First-principles data

Within LDA, HfO (P-62m) is found to have a calculated VBM–CBM gap of 0.0 eV.
Ru2VTa (P4/mmm, tetragonal) (fixed ZrVRu2 cell) was studied in r2SCAN, where its total magnetic moment per atom equals 0.4 Bohr magnetons per atom.
Within r2SCAN, CdSr2BaTe4 (Cmmm, orthorhombic) is found to have an average electron effective mass of 0.19 m₀.
Hf2Ge (I4/mcm) (-2% biaxial strain in the (001) plane) was studied in PET-OMat-S (machine-learned potential) (remark: without LO-TO splitting), where its highest optical phonon frequency at Γ equals 247 1/cm.
InSiS3 (C2/m) was studied in HSE06+D3(BJ), where its directional harmonic mean hole mass ⟨1/mh*⟩⁻¹ equals 1.098 m₀, its Hill-averaged shear modulus GH equals 17.34 GPa, its VRH Young's modulus equals 45.20 GPa, its maximum phonon frequency at Γ (simulation cell) equals 614.7 1/cm and its VRH Poisson's ratio equals 0.304.
titanium(III) nitride (TiN) (Pm-3m, cubic) was studied in SCAN (remark: doubtful: the cell isn't fully relaxed), where its mean density of states in a window of roughly ±0.2 eV centred on EF equals 0.477 states/eV per atom, its spin polarization P close to the Fermi level equals -15.70 % and its maximum atom-resolved spin moment equals 0.351 μ_B.
Within PBEsol, Cd2SiTe4 (I-42m, tetragonal) is found to have a Hill-averaged shear modulus GH of 12.08 GPa, a VRH Young's modulus of 31.31 GPa, an elastic tensor component C11 of 40.85 GPa, an elastic tensor component C12 of 13.33 GPa and an elastic tensor component C13 of 22.26 GPa.
B11 AuTi was studied in r2SCAN, where its electrical resistivity at 300 K equals 16 μΩ cm.
TiSiC2 (P6_3mc, hexagonal) was studied in r2SCAN, where its lowest zone-centre optic mode frequency (negative when imaginary) equals 107.1 1/cm, its κl,avg (300 K) equals 86.42 W m⁻¹ K⁻¹, its 300 K lattice thermal conductivity (LTC) transverse to the c axis equals 102.3 W m⁻¹ K⁻¹, its phonon thermal conductivity along the c-axis at 300 K equals 54.67 W m⁻¹ K⁻¹ and its average lattice thermal conductivity of the isotopically pure crystal at 300 K equals 93.13 W m⁻¹ K⁻¹.
Within PET-OMAD-S (machine-learned potential), HfTa2VC2 (Pm) (remark: without LO-TO splitting) is found to have a highest optical phonon frequency at Γ of 675 1/cm.
LiZnPS4 (I-4) was studied in r2SCAN, where its lattice parameter a equals 5.760 angstrom, its c-axis lattice parameter equals 8.975 angstrom, its calculated density equals 2.583 g/cc and its mean NN distance equals 2.142 angstrom. As measured, it has a = 5.738, c = 8.914 Å (diffraction).
Within optB88-vdW, Zn2CuGe (Pmm2, orthorhombic) is found to have a mean density of states in a window of roughly ±0.2 eV centred on EF of 0.306 states/eV per atom and a mean carrier speed at the Fermi energy of 9.426 10⁵ m/s.
Within LDA, ordered Sn0.375Ge0.625 (I-42m, tetragonal) (remark: doubtful: it includes the strain energy of another functional's geometry) is found to have a formation enthalpy of 0.1 eV/atom.
Within PBEsol, PbCO2Cl (C2/m, monoclinic) (under biaxial strain of +2% in the (010) plane, other dimensions fixed) is found to have a lowest zone-centre optic mode frequency (negative when imaginary) of 33.35 1/cm, a relative permittivity εr (electronic contribution, averaged over directions) of 4.532 and a mean long-wavelength refractive index of 2.129.
Within HSE06, PtBaRb2O4 (I-4m2, tetragonal) (remark: doubtful) is found to have a calculated VBM–CBM gap of 0.5 eV.
Within r2SCAN, Ca4GeS5 (I4, tetragonal) (at 2 gigapascals) (remark: without LO-TO splitting) is found to have a highest optical phonon frequency at Γ of 271 1/cm.